DFT results

As measured, MgTi2O5 (Cmcm) has a volume of 11.37 Å³/atom (diffraction). With MACE-MPA-0 (machine-learned potential), we obtain for magnesium dititanate [No. 36] an atomic volume of 11.7 Å³/atom.